Calculated properties

## WSSe in #156, neutral $\mathrm{Se_{S}}$ (site 3 of 4), supercell size: 36 atoms
HSE06@PBE results
theoretical largest eigenvalue gap in the neighborhood of the Fermi level: 1.118 eV
theoretical HOMO-LUMO gap: 1.118 eV
lab value: WSSe (P3m1): optical gap 1.84 eV (film, 1 layer, photoluminescence band centre)